Simulation summary

Ru, (0001) film, about 11 Å thick, with Ir for the outermost Ru by BLYP => calculated Eg 0.0 eV
wurtzite CdS in P63mc, (11-20) face, 10.5 Å film by DFT-PBE => calculated Eg 1.7 eV; vs experimental value: bulk CdS (P63mc): band gap = 2.42 eV (bulk)
hexagonal NbB2, (10-11) face, 8.3 Å film by DFT-PBEsol => calculated Eg 0.0 eV; vs experimental value: bulk NbB2 (P6/mmm): band gap = 0 eV (a metal, no gap)
Ga5Al3N3Sb3As2 in P3m1 by DFT-HSE06 => calculated Eg 0.0 eV
strontium hafnium telluride SrHfTe6 in Amm2 by DFT (LDA) => calculated Eg 0.0 eV
BiCuSeO in P4/nmm, (100) face, 5.9 Å film by HSEsol (remark: doubtful: the step to a band edge, which was taken from another method's bands, may not hold here) => calculated Eg 0.0 eV; vs experimental value: bulk BiCuSeO (P4/nmm): band gap = 0.82 eV (powder, infrared diffuse reflectance)
Cs3HF2 in Immm by SCAN => calculated Eg 3.6 eV
α-Bi, (0001) face, 15.5 Å film by r2SCAN+rVV10 => calculated Eg 0.0 eV; vs experimental value: bulk Bi (R-3m): smallest direct gap = 0.01 eV (semimetal, gap at L point, approximate)
SnGe2N4 in I-42d by HSE06@PBE => calculated Eg 2.4 eV
Ni2GeSi in Pmn21, (100) face, 8.5 Å film by DFT-PBE => calculated Eg 0.0 eV
barium telluride BaTe3 in P-421m, (100) face, 11.9 Å film by DFT-HSE06 => calculated Eg 1.5 eV
GeSb2Se2Te2 in R3m by DFT-r2SCAN => calculated Eg 0.6 eV
Ga5As4Sb in Imm2, (100) face, 8.2 Å film by PBE0@PBE => calculated Eg 2.1 eV
niobium titanium oxide NbTiO4 in I-4m2 by DFT-PBEsol => calculated Eg 0.0 eV
magnesium zinc oxide MgZnO2 in R3m by DFT-PBE => calculated Eg 1.4 eV; vs experimental value: Mg0.5Zn0.5O (alloy): band gap = 4.5 eV (film, metastable solid solution)
zincblende SiC by GW (G0W0 from PBEsol) => calculated Eg 2.2 eV; vs experimental value: band gap = 2.36 eV (3C, 300 K)
indium gallium sulfide InGaS2 in R3m, sheet, 1 layer by DFT (LDA) => calculated Eg 1.8 eV
cobalt silver antimonide CoAgSb2 in P-3m1 by DFT (LDA) => calculated Eg 0.0 eV
zirconium titanium silicide ZrTiSi2, (100) film, about 8 Å thick (on the ordered crystal's own axes), with Hf for the outermost Ti by WC => calculated Eg 0.0 eV
NaLi2S3 in Amm2 by DFT-r2SCAN => calculated Eg 0.5 eV
Na2Ga2Si3GeO12 in P1 by HSE06@PBE => calculated Eg 5.8 eV
lanthanum yttrium telluride LaYTe6 in Amm2, sheet, 2 layers by DFT (LDA) => calculated Eg 0.0 eV
RbBa2PCl2 in P-6m2, (11-20) surface, 4.5 Å film by DFT-PBE => calculated Eg 1.1 eV
yttrium vanadium oxide YVO4 in I41/amd by HSEsol => calculated Eg 4.4 eV; vs experimental value: band gap = 3.8 eV (zircon, single crystal, optical absorption and reflectance)